At the r2SCAN+rVV10 level, infinite-layer CaCuO$_2$ shows a mean atomic volume of 11.5 Å³/atom.
At the r2SCAN+rVV10 level, tetragonal Au$_3$BiSe$_4$ in I$\bar{4}$2m, no. 121 shows a mean atomic volume of 27.2 Å³/atom.
According to r²SCAN, rhombohedral C$_2$K$_2$MgO$_6$ in R$\bar{3}$m, no. 166 has a mean atomic volume of 11.9 Å³/atom.
At the HSE level, stannite Ag$_2$CoS$_4$Sn ((100) plane strained biaxially by -1.6%) shows a mean atomic volume of 22.8 Å³/atom.
According to mBEEF, KRbH2F4 in I422 has a mean atomic volume of 14.8 Å³/atom.
At the BEEF-vdW level, monoclinic Cl$_2$O$_2$Pb$_2$Zn in C2/m, no. 12 shows a mean atomic volume of 21.7 Å³/atom.
At the GGA-PBEsol level, cubic C$_2$GeSc$_6$Si in Fm$\bar{3}$m, no. 225 shows a mean atomic volume of 16.9 Å³/atom.
At the r²SCAN level, tetragonal C$_4$GePb$_5$ in I$\bar{4}$m2, no. 119 ((001) plane strained biaxially by +0.5%) shows a mean atomic volume of 21.3 Å³/atom.
At the PET-MAD-S 1.6+D3(BJ) (machine-learned potential) level, monoclinic InS$_3$Sc in P2$_1$/m, no. 11 shows a mean atomic volume of 22.3 Å³/atom.
According to r2SCAN+SOC, tetragonal As$_4$Mg$_2$PbSi in I$\bar{4}$, no. 82 has a mean atomic volume of 26.2 Å³/atom.
When B2BaO6Ti (R-3) is measured, the volume is 11.92 Å³/atom (diffraction). According to PET-MAD-S 1.6 (machine-learned potential), dolomite-type B$_2$BaO$_6$Ti has a mean atomic volume of 12.0 Å³/atom.
When Sr3PbO (Pm-3m) is measured, the volume is 27.32 Å³/atom (diffraction). According to GGA-PBEsol, antiperovskite Sr3PbO in Pm-3m has a mean atomic volume of 26.8 Å³/atom.
According to r2SCAN+rVV10, tetragonal AlCu$_2$Ni$_2$ in I4/mmm, no. 139 ((001) plane strained biaxially by +2%) has a mean atomic volume of 11.3 Å³/atom.
According to r²SCAN, CaHgZnS3 in P3m1 has a mean atomic volume of 25.3 Å³/atom.
In the lab, O2V (Pnma) shows a volume of 11.21 Å³/atom (diffraction). At the r²SCAN level, paramontroseite O$_2$V shows a mean atomic volume of 10.5 Å³/atom.
At the r2SCAN+D3(BJ)+SOC level, Sc2S2Te in P-3m1 shows a mean atomic volume of 22.5 Å³/atom.
In experiments on LaZn4 (Cmcm), the volume is 20.01 Å³/atom (296 K, diffraction). At the r²SCAN level, tetragonal LaZn$_4$ in I4/mmm, no. 139 shows a mean atomic volume of 18.9 Å³/atom.
According to vdW-DF3-opt1, monoclinic In$_3$MgSc$_2$ in P2/m, no. 10 has a mean atomic volume of 21.7 Å³/atom.
According to DFT-LDA, B2 RhZn has a mean atomic volume of 12.8 Å³/atom.
At the PET-OMAD-S (machine-learned potential) level, Rb2NaP in P63/mmc (-1.5% biaxial strain in the (0001) plane) shows a mean atomic volume of 32.7 Å³/atom.
At the r²SCAN level, Ti2SiC in P4/mmm (-0.5% uniaxial strain along [100]) shows a mean atomic volume of 13.3 Å³/atom.
According to MS-B86bl, orthorhombic Ag$_2$HfSe$_3$ in Imm2, no. 44 has a mean atomic volume of 27.7 Å³/atom.
At the DFT-LDA level, Ta3In in Pm-3n (at 6 GPa) shows a mean atomic volume of 17.3 Å³/atom.
According to DFT-LDA, K3Ag3Bi2 in R-3m has a mean atomic volume of 28.8 Å³/atom.
At the r²SCAN level, orthorhombic Au$_8$MoW in Cmmm, no. 65 shows a mean atomic volume of 17.0 Å³/atom.
At the GGA-PBEsol level, tetragonal CCaFe in P4/nmm, no. 129 shows a mean atomic volume of 15.6 Å³/atom.
At the r2SCAN+rVV10 level, monoclinic Cs$_4$F$_5$Rb in C2/m, no. 12 shows a mean atomic volume of 25.4 Å³/atom.
In experiments on unstrained InP (F-43m), the volume is 25.27 Å³/atom (diffraction). According to CHGNet 0.3.0 (machine-learned potential), rock-salt InP in Fm-3m (-1% biaxial strain in the (110) plane) has a mean atomic volume of 21.1 Å³/atom.
According to MACE-MPA-0 (machine-learned potential), tetragonal In$_2$SeTe in P4mm, no. 99 has a mean atomic volume of 29.1 Å³/atom.
According to MACE-MPA-0 (machine-learned potential), CrWSb4 in I422 has a mean atomic volume of 21.1 Å³/atom.
At the HSE06+D3(BJ) level, HfSnSe3Te in P3m1 shows a mean atomic volume of 25.3 Å³/atom.
At the PET-MAD-S 1.6 (machine-learned potential) level, CSi2 in P2/m shows a mean atomic volume of 12.8 Å³/atom.